C6H3ClF3NO (P21/c): calculated and measured properties

Volume. Measurements give 11.95 Å³/atom (120 K, diffraction). Calculations give 11.28 Å³/atom with r²SCAN+rVV10.